Relaxed structures from a DFT study of interstitial Mn in La2O3 (P-3m1)

They can include metastable forms and reference structures, such as a clean host or a free molecule. Learned potentials proposed many of the starting structures, and made any amorphous part.

A periodic cell (La24MnO36, charge -4, atomic moments summing to 3.4 μB), relaxed in r2SCAN:
61
Lattice="7.8705 0 -6.1266 -3.9353 6.8161 -6.1266 3.9353 6.8161 6.1266" pbc="T T T"
O 5.953 5.636 -8.407
O 2.032 5.857 -7.916
O 3.946 9.041 -7.883
La 3.945 4.55 -7.601
La 6.038 7.88 -7.618
La 1.755 8.125 -7.583
O 6.217 10.019 -6.269
O -0.318 7.133 -6.226
O 6.085 3.381 -6.133
O 7.836 0.233 -6.031
O 2.339 3.426 -6.02
O 4.266 6.517 -6.03
La 4.058 8.735 -4.99
O 3.941 11.169 -4.813
La 2.199 5.526 -4.671
La 0.004 9.1 -4.656
La 3.9 2.176 -4.623
La 7.878 2.297 -4.564
La -2.088 5.771 -4.639
La 7.886 9.226 -4.608
La 6.019 5.592 -4.535
O 0.006 4.608 -4.366
O 1.919 7.795 -4.347
La 5.775 12.577 -4.35
O 6.115 7.838 -4.043
O 4.115 4.449 -3.904
O 7.783 11.511 -3.871
O 5.958 1.239 -3.8
O 7.956 4.47 -3.765
O -2.004 8.017 -3.85
Mn 3.945 10.234 -3.062
O -0.072 2.361 -2.362
O 1.929 5.599 -2.328
O 0.105 8.954 -2.256
O 3.773 2.387 -2.224
O 7.96 9.118 -2.192
O 9.865 5.699 -2.098
O 1.77 12.633 -2.089
O 6.068 5.706 -2.029
La 2.118 7.893 -1.781
La 1.871 1.245 -1.597
La 0.008 4.539 -1.572
La 5.939 8.029 -1.626
La 3.99 4.662 -1.506
La 9.878 7.959 -1.504
La -0.001 11.244 -1.524
La 7.954 4.568 -1.293
O 3.949 9.3 -1.31
La 3.828 11.734 -1.14
O 5.552 3.415 -0.111
O 0.039 6.588 -0.091
O 1.8 3.452 0.004
O 3.78 6.669 0.009
O 8.035 6.982 -0.015
O 1.671 10.453 0.138
La 3.866 9.082 1.29
La 1.941 5.69 1.498
La 5.886 5.622 1.624
O 5.755 7.948 2.023
O 1.955 7.952 2.091
O 3.862 4.533 2.186

A periodic cell (La24MnO36, charge +4, atomic moments summing to 2.9 μB), relaxed in r2SCAN with forces of up to 0.18 eV/Å left:
61
Lattice="7.8705 0 -6.1266 -3.9353 6.8161 -6.1266 3.9353 6.8161 6.1266" pbc="T T T"
Mn 3.947 6.797 -9.198
O 2.456 5.94 -8.24
O 5.393 5.953 -8.22
O 3.954 8.507 -8.237
La 3.914 4.412 -7.172
La 1.853 8.018 -7.248
La 6.01 8.004 -7.179
O 7.808 6.673 -6.193
O 2.077 10.216 -6.192
O 5.908 3.403 -6.143
O 0.017 6.818 -6.129
O 5.9 10.233 -6.137
O 3.917 6.814 -5.69
La -1.866 5.601 -5.105
La 7.865 2.391 -5.046
La 5.778 12.442 -5.049
La 4.068 2.124 -4.5
La 1.988 5.682 -4.494
La 5.875 5.709 -4.488
La -0.206 9.009 -4.497
La 3.891 9.043 -4.497
La 7.904 9.305 -4.484
O -2.458 7.639 -4.054
O 7.872 11.92 -4.059
O 6.363 0.864 -4.02
O 3.935 4.415 -3.963
O -0.124 4.617 -3.977
O 5.994 8.02 -3.954
O 4.036 11.404 -3.96
O 7.842 4.41 -3.95
O 1.846 7.995 -3.922
O 4.01 2.195 -2.189
O -0.029 2.384 -2.219
O 9.731 5.604 -2.206
O -0.134 9.027 -2.174
O 7.866 9.218 -2.168
O 2.068 12.443 -2.174
O 1.925 5.641 -2.118
O 5.922 5.66 -2.114
O 3.916 9.116 -2.116
La 1.903 1.14 -1.651
La -0.175 4.675 -1.655
La 9.844 7.912 -1.651
La 7.817 4.346 -1.635
La 0.001 11.383 -1.647
La 4.128 11.407 -1.647
La 3.912 4.511 -1.487
La 1.933 7.959 -1.48
La 5.915 7.954 -1.487
O 5.813 10.301 -0.062
O 2.025 3.297 0.048
O 3.919 6.8 -0.005
O 7.901 6.908 0.04
O 1.842 10.191 0.042
La 5.908 5.65 1.475
La 1.928 5.66 1.468
La 3.922 9.107 1.462
O 3.935 4.492 2.104
O 1.906 7.956 2.095
O 5.917 7.963 2.097
O 3.903 6.825 5.676

A periodic cell (La24MnO36, charge -4, atomic moments summing to 0.5 μB), relaxed in r2SCAN:
61
Lattice="7.8705 0 -6.1266 -3.9353 6.8161 -6.1266 3.9353 6.8161 6.1266" pbc="T T T"
O 1.882 5.673 -8.281
O 5.88 5.696 -8.246
O 3.996 8.957 -8.246
La 3.884 4.596 -7.626
La 1.94 7.96 -7.644
La 6.002 7.961 -7.552
O 1.972 3.445 -6.084
O 5.873 3.372 -6.104
O 7.834 6.498 -6.099
O 3.893 6.736 -6.134
O -0.081 6.851 -6.114
O 5.581 10.335 -6.103
La 1.933 5.628 -4.652
La 3.94 9.086 -4.662
La 7.917 9.147 -4.744
La 7.816 2.228 -4.553
La 3.964 2.287 -4.595
La 5.907 5.607 -4.611
La -1.989 5.687 -4.571
La -0.02 9.095 -4.606
La 5.828 12.45 -4.632
O 1.967 7.911 -4.067
O 5.909 7.923 -4.067
O 7.916 4.485 -3.964
O 3.877 4.558 -3.971
O 3.83 11.37 -3.985
O 5.868 1.033 -3.941
O -1.972 7.972 -3.928
O 7.805 11.444 -3.877
O 0.038 4.612 -3.806
O 4.036 9.085 -2.255
O 3.863 2.219 -2.155
O -0.044 2.259 -2.16
O 2.019 5.541 -2.154
O 9.635 5.741 -2.216
O 5.889 5.766 -2.179
O -0.02 9.064 -2.243
O 1.91 12.62 -2.232
O 7.858 9.136 -2.127
La 2.09 7.811 -1.606
La 3.794 11.355 -1.555
La -0.144 11.511 -1.59
La 1.922 1.167 -1.472
La 0.001 4.524 -1.465
La 4.011 4.481 -1.537
La 7.777 4.452 -1.542
La 5.931 7.985 -1.548
La 9.79 7.976 -1.515
Mn 1.041 9.742 -0.614
O 1.932 3.333 0.001
O 5.866 3.383 -0.031
O 4.01 6.866 -0.034
O 7.813 6.865 0.048
O 11.7 6.871 -0.003
O 2.512 10.575 0.324
La 1.887 5.713 1.468
La 5.861 5.759 1.487
La 3.923 9.117 1.515
O 3.881 4.595 2.035
O 1.992 7.935 2.213
O 5.91 8.006 2.172

A periodic cell (La48MnO72, charge +3, atomic moments summing to 3.8 μB), relaxed in r2SCAN:
121
Lattice="-11.8058 -6.8161 0 0 -13.6322 0 -7.8705 0 12.2532" pbc="T T T"
O -7.864 -13.641 0.032
O -3.949 -13.623 0.004
O -1.97 -10.22 0.043
O -9.841 -17.205 0.097
O -11.815 -13.674 0.078
O -0.099 -13.577 0.063
O -9.783 -10.353 0.055
O -5.992 -10.125 0.106
La -10.031 -8.08 0.961
La -5.845 -7.921 1.368
La -7.819 -4.534 1.371
La -11.787 -18.239 1.544
La -9.843 -14.798 1.54
La -5.94 -14.769 1.53
La -11.793 -11.41 1.52
La -3.958 -11.331 1.537
La -1.961 -7.976 1.53
La -3.898 -4.521 1.511
La -1.982 -1.119 1.527
La -7.889 -11.302 1.558
O -5.84 -5.648 2.072
O -11.804 -15.958 2.182
O -9.808 -12.527 2.191
O -5.93 -12.485 2.169
O -1.995 -12.475 2.186
O -11.742 -9.069 2.154
O -8.122 -8.692 2.202
O -9.621 -6.127 2.217
O -1.96 -5.696 2.179
O -3.949 -2.25 2.164
O -7.88 -16.021 2.258
O -4.019 -9.031 2.269
Mn -8.174 -7.009 3.154
O -11.787 -18.208 3.939
O -11.788 -11.344 3.946
O -3.964 -11.343 3.946
O -13.738 -7.964 3.947
O -6.475 -7.711 3.866
O -7.942 -5.168 3.865
O -13.78 -14.772 3.974
O -9.835 -14.804 3.955
O -5.933 -14.79 3.963
O -7.865 -11.335 3.956
O -3.872 -4.503 3.957
O -9.642 -7.863 4.434
La -13.821 -19.309 4.622
La -11.825 -15.899 4.609
La -13.735 -12.488 4.611
La -9.852 -12.539 4.624
La -5.886 -12.536 4.61
La -11.754 -9.071 4.585
La -3.914 -2.236 4.61
La -7.886 -15.924 4.652
La -3.933 -9.092 4.656
La -5.772 -5.61 4.704
La -7.877 -9.308 5.015
La -10.036 -5.604 4.983
O -4.029 -6.854 6.035
O -13.86 -17.018 6.072
O -9.802 -17.039 6.067
O -11.782 -13.65 6.099
O -7.882 -13.743 6.114
O -3.958 -13.634 6.055
O -13.719 -10.193 6.149
O -5.839 -10.189 6.079
O -11.912 -6.761 6.139
O -6.009 -3.468 6.055
O -9.824 -10.379 6.152
O -7.767 -6.776 6.501
La -15.765 -18.152 7.626
La -13.775 -14.765 7.633
La -9.876 -14.792 7.636
La -11.801 -11.356 7.637
La -13.742 -7.962 7.6
La -5.941 -1.164 7.649
La -7.924 -11.462 7.736
La -15.693 -11.351 7.676
La -9.781 -7.942 7.672
La -5.917 -7.91 7.718
La -7.821 -4.629 7.697
La -11.881 -4.539 7.732
O -15.723 -15.888 8.305
O -11.84 -15.915 8.297
O -13.775 -12.509 8.274
O -9.868 -12.545 8.345
O -5.907 -12.548 8.294
O -7.865 -9.182 8.268
O -15.772 -9.076 8.268
O -11.759 -9.079 8.277
O -13.823 -5.675 8.298
O -9.901 -5.663 8.28
O -7.891 -2.294 8.315
O -5.806 -5.653 8.393
O -13.736 -7.971 10.038
O -15.762 -18.143 10.057
O -9.882 -14.79 10.089
O -13.773 -14.749 10.078
O -7.889 -11.395 10.115
O -15.684 -11.345 10.102
O -11.832 -11.345 10.113
O -9.787 -7.955 10.076
O -7.872 -4.61 10.121
O -11.827 -4.543 10.131
O -17.733 -14.799 10.158
O -17.768 -8 10.253
La -17.683 -19.291 10.705
La -15.711 -15.884 10.727
La -15.684 -9.084 10.684
La -11.767 -9.076 10.709
La -13.812 -5.696 10.716
La -7.998 -2.352 10.671
La -11.842 -15.894 10.778
La -17.661 -12.507 10.804
La -13.761 -12.513 10.772
La -9.882 -12.516 10.791
La -7.882 -9.122 10.783
La -9.857 -5.701 10.776
O -15.648 -6.758 12.097
O -13.849 -16.989 12.247
O -11.781 -6.904 12.24
O -9.83 -3.422 12.244

A periodic cell (La48MnO72, charge +1, atomic moments summing to 3.7 μB), relaxed in r2SCAN:
121
Lattice="-11.8058 -6.8161 0 0 -13.6322 0 -7.8705 0 12.2532" pbc="T T T"
O -7.874 -13.626 0.014
O -1.924 -10.374 0.009
O -9.84 -10.229 0.023
O -11.802 -6.84 0.009
O -4.05 -6.729 0.003
O -11.619 -13.545 0.176
La -11.832 -18.245 1.534
La -5.921 -14.76 1.506
La -9.821 -14.725 1.55
La -11.746 -11.413 1.51
La -7.852 -11.364 1.496
La -3.926 -11.366 1.496
La -9.851 -7.985 1.506
La -1.933 -7.952 1.465
La -5.879 -7.943 1.464
La -7.877 -4.535 1.491
La -4 -4.54 1.546
La -2.011 -1.148 1.483
O -11.799 -15.934 2.109
O -11.832 -9.102 2.146
O -3.891 -9.081 2.109
O -1.991 -5.685 2.092
O -7.865 -15.905 2.176
O -9.777 -12.481 2.245
O -5.892 -12.499 2.168
O -1.989 -12.529 2.193
O -7.87 -9.072 2.153
O -9.825 -5.726 2.172
O -5.942 -5.685 2.186
O -3.972 -2.274 2.176
O -11.81 -18.19 3.945
O -13.745 -14.769 3.913
O -11.824 -11.413 3.928
O -13.822 -7.973 3.925
O -5.857 -7.968 3.906
O -7.878 -4.523 3.933
O -9.853 -14.79 3.994
O -5.916 -14.76 3.972
O -7.836 -11.349 3.955
O -3.95 -11.343 3.966
O -3.947 -4.556 3.972
O -9.879 -7.997 4.077
La -11.924 -9.16 4.508
La -7.795 -9.092 4.544
La -13.791 -19.327 4.624
La -11.818 -15.927 4.607
La -7.864 -15.901 4.617
La -13.789 -12.518 4.596
La -9.81 -12.495 4.647
La -5.904 -12.498 4.621
La -3.9 -9.081 4.582
La -5.933 -5.7 4.618
La -9.812 -5.646 4.558
La -3.966 -2.278 4.624
O -7.842 -6.814 6.009
O -13.756 -17.04 6.104
O -7.88 -13.61 6.127
O -9.855 -10.344 6.121
O -13.753 -10.228 6.099
O -3.937 -6.856 6.119
O -15.73 -6.823 6.126
O -11.913 -6.801 6.111
O -5.943 -3.424 6.13
O -11.831 -13.638 6.152
O -5.95 -10.163 6.164
O -9.834 -3.503 6.156
La -10.04 -8.088 7.015
La -15.734 -18.183 7.629
La -13.761 -14.776 7.623
La -9.847 -14.764 7.634
La -15.767 -11.38 7.635
La -11.821 -11.388 7.634
La -13.791 -7.958 7.633
La -5.867 -7.991 7.611
La -7.876 -4.518 7.615
La -5.913 -1.132 7.625
La -7.884 -11.33 7.661
La -11.779 -4.582 7.652
O -15.727 -15.915 8.291
O -11.802 -15.929 8.281
O -13.794 -12.495 8.29
O -9.838 -12.499 8.298
O -5.908 -12.493 8.272
O -15.749 -9.106 8.274
O -11.732 -9.055 8.272
O -13.771 -5.684 8.29
O -5.933 -5.71 8.273
O -7.879 -2.273 8.282
O -7.978 -8.988 8.36
O -9.801 -5.842 8.357
Mn -8.616 -7.257 9.038
O -15.746 -18.183 10.06
O -17.715 -14.831 10.096
O -13.778 -14.756 10.073
O -9.843 -14.773 10.067
O -15.772 -11.378 10.072
O -7.85 -11.381 10.079
O -11.817 -11.341 10.067
O -17.706 -7.976 10.061
O -13.756 -7.983 10.06
O -11.811 -4.532 10.072
O -7.923 -4.537 10.101
O -9.721 -7.894 10.552
La -17.681 -19.353 10.734
La -15.723 -15.916 10.737
La -11.821 -15.879 10.73
La -17.753 -12.537 10.734
La -13.791 -12.484 10.733
La -9.85 -12.503 10.742
La -15.738 -9.111 10.731
La -11.777 -9.079 10.709
La -13.786 -5.693 10.736
La -7.875 -2.265 10.739
La -7.761 -9.251 10.964
La -9.93 -5.521 10.96
O -17.693 -17.107 12.232
O -13.798 -17.048 12.249
O -11.8 -13.639 12.237
O -13.766 -10.227 12.235
O -15.747 -6.829 12.212
O -9.892 -3.379 12.215

A periodic cell (La48MnO72, charge -1, atomic moments summing to 2.1 μB), relaxed in r2SCAN:
121
Lattice="-11.8058 -6.8161 0 0 -13.6322 0 -7.8705 0 12.2532" pbc="T T T"
O -0.006 -13.608 0
O -3.943 -6.798 0.005
O -1.979 -3.385 0.008
O -9.878 -17.085 0.054
O -5.875 -10.135 0.051
Mn -8.662 -13.158 0.735
La -11.827 -18.237 1.514
La -11.797 -11.344 1.474
La -3.867 -11.321 1.517
La -9.873 -7.934 1.505
La -5.85 -7.872 1.515
La -1.98 -7.911 1.512
La -7.856 -4.595 1.507
La -3.917 -4.498 1.499
La -1.989 -1.149 1.499
La -9.938 -15.103 1.618
La -5.924 -14.731 1.563
La -7.624 -11.076 1.621
O -9.837 -12.483 2.077
O -7.827 -16.028 2.216
O -1.965 -12.521 2.19
O -5.763 -12.433 2.224
O -11.831 -9.094 2.177
O -3.934 -9.057 2.198
O -7.859 -8.874 2.248
O -9.845 -5.671 2.189
O -5.862 -5.641 2.183
O -1.956 -5.635 2.179
O -3.938 -2.256 2.191
O -11.963 -15.997 2.256
O -11.748 -11.376 3.92
O -11.805 -18.208 3.989
O -9.879 -14.833 4.018
O -13.775 -14.722 4.011
O -5.903 -14.739 4.013
O -7.837 -11.261 4.022
O -3.888 -11.32 4.003
O -13.774 -7.954 3.961
O -9.878 -7.948 3.995
O -5.871 -7.907 3.989
O -7.858 -4.58 3.982
O -3.912 -4.518 3.961
La -9.779 -12.523 4.546
La -13.768 -19.325 4.641
La -7.852 -15.928 4.629
La -13.744 -12.461 4.616
La -5.874 -12.461 4.635
La -11.813 -9.105 4.613
La -3.932 -9.056 4.638
La -9.831 -5.676 4.63
La -5.871 -5.648 4.641
La -3.929 -2.26 4.627
La -11.857 -15.941 4.677
La -7.868 -8.988 4.678
O -15.727 -20.421 6.115
O -13.739 -17.038 6.123
O -15.732 -13.588 6.129
O -11.769 -13.595 6.13
O -7.888 -13.6 6.105
O -13.754 -10.214 6.092
O -9.857 -10.218 6.149
O -5.875 -10.179 6.137
O -7.88 -6.82 6.114
O -9.807 -3.462 6.127
O -5.901 -3.396 6.09
O -11.823 -6.825 6.153
La -15.733 -18.16 7.608
La -13.735 -14.752 7.578
La -9.818 -14.744 7.597
La -15.725 -11.354 7.616
La -11.769 -11.353 7.596
La -7.876 -11.334 7.604
La -9.862 -7.955 7.617
La -13.771 -7.94 7.628
La -5.889 -7.944 7.623
La -11.79 -4.554 7.629
La -7.888 -4.533 7.616
La -5.901 -1.106 7.596
O -15.712 -15.891 8.241
O -11.751 -15.916 8.22
O -13.748 -12.475 8.244
O -5.907 -12.464 8.244
O -5.91 -5.657 8.235
O -9.817 -12.486 8.289
O -15.752 -9.068 8.256
O -11.829 -9.086 8.279
O -7.878 -9.068 8.263
O -13.773 -5.67 8.28
O -9.826 -5.69 8.284
O -7.852 -2.261 8.253
O -13.682 -14.79 9.919
O -15.747 -18.174 10.041
O -17.7 -14.77 10.024
O -9.824 -14.752 10.047
O -15.725 -11.335 10.023
O -9.873 -7.969 10.029
O -17.706 -7.895 10.01
O -11.779 -11.337 10.053
O -7.863 -11.332 10.061
O -13.786 -7.944 10.069
O -11.801 -4.542 10.057
O -7.888 -4.52 10.082
La -17.707 -19.281 10.708
La -15.678 -15.892 10.674
La -11.79 -15.898 10.703
La -17.732 -12.462 10.691
La -13.736 -12.513 10.673
La -9.834 -12.485 10.722
La -15.775 -9.062 10.715
La -11.82 -9.084 10.722
La -7.89 -9.05 10.712
La -13.778 -5.659 10.723
La -9.841 -5.702 10.736
La -7.846 -2.239 10.722
O -15.218 -13.909 11.974
O -11.756 -13.617 12.211
O -9.852 -10.23 12.239
O -17.771 -9.948 12.204
O -8.123 -6.893 12.203
O -15.735 -6.771 12.222
O -13.745 -3.428 12.188

A periodic cell (La48MnO72, charge -3, atomic moments summing to 3.1 μB), relaxed in r2SCAN:
121
Lattice="-11.8058 -6.8161 0 0 -13.6322 0 -7.8705 0 12.2532" pbc="T T T"
O -3.93 -13.664 0.038
O -2 -10.253 0.025
O -5.906 -10.147 0.003
O -0.16 -6.927 0.03
O -7.842 -6.797 0.037
O -4.002 -6.787 0.029
O -5.883 -3.449 0.022
O -9.805 -17.192 0.127
O -7.835 -13.774 0.074
O -11.792 -6.828 0.053
O -2.094 -3.391 0.142
O -9.94 -10.128 0.153
La -7.896 -11.331 1.45
La -11.772 -18.235 1.531
La -9.807 -14.868 1.518
La -5.939 -14.73 1.467
La -3.948 -11.356 1.482
La -11.847 -11.325 1.502
La -9.85 -7.992 1.526
La -1.955 -8.006 1.489
La -5.907 -7.934 1.546
La -2.002 -1.144 1.508
La -7.871 -4.586 1.565
La -3.955 -4.536 1.579
O -9.867 -12.544 2.057
O -5.928 -12.436 2.109
O -11.783 -15.968 2.154
O -7.852 -15.966 2.2
O -1.981 -12.493 2.162
O -11.86 -9.087 2.181
O -7.851 -9.087 2.185
O -3.959 -9.084 2.171
O -9.819 -5.721 2.243
O -1.997 -5.711 2.178
O -3.981 -2.274 2.207
O -5.884 -5.677 2.255
O -5.942 -14.663 3.849
O -13.71 -14.849 3.864
O -9.83 -14.794 3.913
O -11.766 -11.37 3.892
O -7.911 -11.373 3.889
O -3.942 -11.364 3.919
O -9.855 -8.006 3.931
O -13.78 -7.921 3.94
O -11.802 -18.205 3.977
O -5.909 -7.946 4.03
O -7.861 -4.574 4.054
O -3.895 -4.531 4.189
La -13.791 -19.298 4.603
La -11.775 -15.937 4.62
La -7.824 -15.896 4.649
La -13.681 -12.621 4.555
La -9.829 -12.532 4.564
La -5.927 -12.449 4.588
La -11.821 -9.089 4.607
La -3.914 -9.082 4.637
La -4.014 -2.146 4.58
La -7.888 -9.101 4.659
La -9.833 -5.744 4.675
La -5.932 -5.708 4.748
O -15.42 -13.796 5.974
O -11.746 -13.658 6.012
O -5.888 -3.007 5.959
O -13.796 -17.038 6.101
O -7.909 -13.632 6.091
O -3.952 -13.604 6.061
O -9.802 -10.282 6.128
O -5.922 -10.329 6.099
O -13.515 -10.116 6.138
O -8.09 -6.971 6.062
O -11.809 -6.826 6.111
O -9.877 -17.021 6.173
La -15.416 -11.284 7.094
O -5.875 -5.586 7.28
La -15.774 -18.198 7.636
La -9.845 -14.793 7.649
La -7.846 -11.421 7.648
La -11.691 -11.313 7.635
La -13.68 -7.921 7.631
La -11.839 -4.504 7.638
La -13.849 -14.727 7.663
La -9.767 -7.936 7.694
La -5.851 -1.236 7.669
La -5.918 -7.894 7.837
La -7.928 -4.566 7.815
O -13.615 -12.42 8.212
O -15.583 -9.078 8.233
O -15.767 -15.963 8.313
O -11.82 -15.881 8.296
O -9.816 -12.542 8.335
O -5.895 -12.538 8.311
O -7.878 -9.198 8.335
O -11.768 -9.085 8.342
O -13.788 -5.655 8.286
O -9.945 -5.668 8.33
O -7.9 -2.255 8.337
Mn -16.877 -11.86 8.92
O -15.75 -18.189 10.093
O -13.728 -14.79 10.107
O -9.835 -14.794 10.133
O -11.809 -11.386 10.124
O -7.883 -11.429 10.129
O -9.924 -8.005 10.141
O -17.675 -7.927 10.122
O -13.761 -7.917 10.082
O -11.848 -4.529 10.084
O -17.778 -14.985 10.296
O -8.065 -4.508 10.298
O -15.844 -11.34 10.435
La -13.87 -12.527 10.634
La -15.722 -15.894 10.749
La -15.731 -9.07 10.704
La -17.698 -19.303 10.772
La -11.794 -15.925 10.771
La -9.863 -12.532 10.774
La -11.868 -9.126 10.771
La -7.973 -9.145 10.762
La -13.789 -5.663 10.767
La -9.925 -5.746 10.777
La -7.819 -2.277 10.77
La -17.913 -12.685 11.077

A periodic cell (La48MnO72, charge +5, atomic moments summing to 3.8 μB), relaxed in r2SCAN:
121
Lattice="-11.8058 -6.8161 0 0 -13.6322 0 -7.8705 0 12.2532" pbc="T T T"
O -11.802 -13.564 0.046
O -7.873 -13.633 0.024
O -5.838 -10.263 0.049
O -2.014 -10.283 0.046
O -5.962 -3.439 0.048
O -9.824 -17.072 0.056
O -3.917 -13.602 0.056
O -9.868 -10.224 0.065
O -3.929 -6.813 0.078
O -7.894 -6.741 0.052
O -1.896 -3.41 0.054
La -11.818 -17.988 1.182
La -9.651 -8.039 1.181
La -2.14 -1.23 1.195
La -5.925 -14.777 1.531
La -9.836 -14.749 1.529
La -11.792 -11.358 1.504
La -7.858 -11.377 1.528
La -3.951 -11.363 1.494
La -5.863 -7.946 1.522
La -1.981 -7.922 1.524
La -3.947 -4.572 1.523
La -7.871 -4.532 1.499
O -1.481 -12.779 2.11
O -11.793 -8.495 2.06
O -10.34 -5.963 2.09
O -11.814 -15.955 2.23
O -7.877 -15.909 2.178
O -9.843 -12.491 2.18
O -5.899 -12.502 2.175
O -7.898 -9.058 2.222
O -3.928 -9.107 2.176
O -5.92 -5.668 2.176
O -1.945 -5.664 2.178
O -3.893 -2.256 2.231
Mn -11.796 -6.824 3.044
O -3.899 -11.394 3.897
O -11.796 -11.291 3.907
O -7.87 -11.343 3.948
O -5.901 -7.95 3.949
O -7.923 -4.566 3.901
O -3.932 -4.542 3.95
O -11.802 -18.768 4.013
O -13.771 -14.769 3.953
O -9.856 -14.774 3.952
O -5.888 -14.779 3.954
O -13.264 -7.688 3.989
O -10.333 -7.669 3.989
La -11.816 -15.891 4.631
La -7.861 -15.878 4.606
La -13.775 -12.508 4.6
La -9.821 -12.515 4.606
La -5.934 -12.501 4.603
La -7.854 -9.086 4.626
La -3.945 -9.077 4.598
La -5.885 -5.676 4.597
La -3.938 -2.288 4.632
La -13.934 -19.238 4.914
La -9.682 -5.59 4.941
La -11.795 -9.259 4.968
O -13.734 -17.06 6.058
O -9.908 -17.035 6.07
O -11.807 -13.697 6.077
O -7.869 -13.633 6.055
O -13.796 -10.191 6.067
O -9.781 -10.158 6.073
O -5.965 -10.188 6.075
O -15.698 -6.887 6.072
O -7.893 -6.854 6.063
O -3.937 -6.813 6.104
O -5.843 -3.374 6.081
O -11.807 -6.832 6.447
La -13.792 -14.763 7.613
La -9.859 -14.782 7.606
La -15.737 -11.379 7.615
La -7.87 -11.333 7.604
La -5.889 -7.939 7.614
La -5.879 -1.147 7.607
La -15.784 -18.134 7.703
La -11.822 -11.428 7.709
La -13.754 -7.938 7.713
La -9.853 -7.937 7.714
La -11.809 -4.571 7.704
La -7.806 -4.518 7.709
O -15.747 -15.896 8.284
O -11.835 -15.913 8.287
O -13.778 -12.509 8.29
O -9.825 -12.508 8.255
O -5.916 -12.504 8.256
O -11.803 -9.158 8.292
O -15.723 -9.108 8.296
O -7.863 -9.059 8.295
O -5.893 -5.678 8.289
O -13.83 -5.648 8.306
O -9.778 -5.642 8.292
O -7.864 -2.249 8.265
O -15.761 -18.153 10.086
O -17.702 -14.758 10.089
O -13.785 -14.771 10.087
O -9.893 -14.801 10.084
O -15.733 -11.372 10.091
O -11.816 -11.388 10.086
O -7.871 -11.295 10.081
O -17.653 -7.981 10.099
O -13.753 -7.946 10.128
O -9.853 -7.935 10.124
O -11.806 -4.566 10.121
O -7.841 -4.532 10.09
La -17.721 -19.313 10.669
La -11.868 -15.928 10.667
La -9.827 -12.504 10.667
La -15.688 -9.136 10.671
La -7.856 -9.021 10.672
La -7.872 -2.252 10.678
La -15.745 -15.885 10.763
La -17.691 -12.503 10.764
La -13.789 -12.512 10.765
La -11.802 -9.113 10.774
La -13.795 -5.666 10.778
La -9.813 -5.663 10.776
O -7.881 -13.605 11.934

A periodic cell (La48MnO72, charge -2, atomic moments summing to 1.3 μB), relaxed in r2SCAN:
121
Lattice="-11.8058 -6.8161 0 0 -13.6322 0 -7.8705 0 12.2532" pbc="T T T"
O -9.828 -17.052 0.011
O -3.954 -13.619 0.026
O -5.827 -10.212 0.035
O -0.081 -7.055 0.044
O -7.83 -6.749 0.014
O -2.227 -3.357 0.049
O -9.215 -9.862 0.276
La -11.806 -18.203 1.516
La -9.861 -14.776 1.526
La -5.924 -14.757 1.53
La -11.849 -11.384 1.532
La -3.949 -11.354 1.514
La -7.863 -11.329 1.532
La -9.826 -7.951 1.528
La -1.943 -7.974 1.504
La -5.901 -7.94 1.547
La -7.867 -4.544 1.522
La -3.947 -4.518 1.522
La -1.994 -1.158 1.528
O -11.794 -15.949 2.209
O -7.881 -15.897 2.19
O -9.839 -12.511 2.224
O -5.887 -12.504 2.196
O -1.979 -12.508 2.178
O -11.828 -9.086 2.228
O -3.93 -9.085 2.194
O -9.829 -5.651 2.187
O -5.904 -5.667 2.205
O -2.002 -5.699 2.173
O -3.974 -2.249 2.231
O -7.785 -9.02 2.333
O -11.812 -18.207 3.961
O -13.746 -14.776 3.961
O -9.845 -14.781 3.98
O -5.925 -14.755 3.994
O -11.82 -11.37 4.016
O -3.935 -11.355 3.963
O -7.867 -11.343 3.99
O -13.792 -7.953 3.987
O -9.851 -7.936 3.991
O -5.852 -7.91 4.032
O -7.865 -4.53 3.966
O -3.926 -4.531 3.992
La -13.78 -19.311 4.613
La -11.802 -15.938 4.623
La -7.878 -15.906 4.646
La -13.779 -12.513 4.628
La -9.831 -12.494 4.619
La -5.909 -12.479 4.626
La -11.805 -9.088 4.623
La -7.858 -9.054 4.648
La -3.913 -9.083 4.62
La -9.822 -5.666 4.635
La -3.956 -2.263 4.646
La -5.906 -5.652 4.652
O -13.768 -17.063 6.096
O -11.791 -13.659 6.132
O -15.665 -13.643 6.11
O -7.88 -13.582 6.103
O -3.938 -13.6 6.117
O -13.767 -10.226 6.142
O -9.857 -10.211 6.121
O -5.881 -10.203 6.12
O -11.805 -6.803 6.149
O -7.891 -6.787 6.112
O -9.86 -3.431 6.096
O -5.912 -3.404 6.108
La -15.724 -18.177 7.607
La -13.764 -14.771 7.612
La -9.896 -14.733 7.587
La -15.69 -11.363 7.616
La -11.799 -11.333 7.604
La -7.886 -11.346 7.607
La -5.89 -8.005 7.576
La -13.762 -7.943 7.606
La -9.842 -7.928 7.627
La -11.791 -4.562 7.628
La -5.902 -1.091 7.613
La -7.83 -4.522 7.702
O -5.906 -12.433 8.243
O -15.742 -9.075 8.206
O -7.895 -9.074 8.238
O -5.856 -5.727 8.178
O -7.901 -2.212 8.175
O -15.714 -15.916 8.254
O -11.819 -15.94 8.251
O -13.717 -12.518 8.256
O -9.842 -12.463 8.258
O -11.807 -9.075 8.275
O -13.772 -5.684 8.276
O -9.813 -5.662 8.309
O -17.709 -14.932 9.997
O -9.998 -14.677 10.007
O -15.594 -11.377 10.014
O -13.756 -7.94 10.039
O -17.66 -7.805 10.008
O -15.721 -18.177 10.054
O -13.772 -14.779 10.055
O -11.797 -11.332 10.06
O -7.886 -11.343 10.053
O -9.866 -7.938 10.06
O -11.812 -4.579 10.063
O -7.882 -4.558 10.145
La -17.544 -12.674 10.642
La -7.957 -2.039 10.648
La -17.702 -19.254 10.722
La -15.711 -15.933 10.727
La -11.821 -15.938 10.738
La -13.726 -12.514 10.728
La -9.85 -12.452 10.729
La -15.756 -9.083 10.665
La -11.824 -9.072 10.74
La -7.9 -9.075 10.732
La -13.775 -5.699 10.742
La -9.833 -5.675 10.762
Mn -18.462 -10.636 11.529
O -13.79 -17.042 12.249
O -15.7 -13.702 12.224
O -7.923 -13.554 12.238
O -9.852 -10.23 12.25
O -11.827 -6.824 12.242
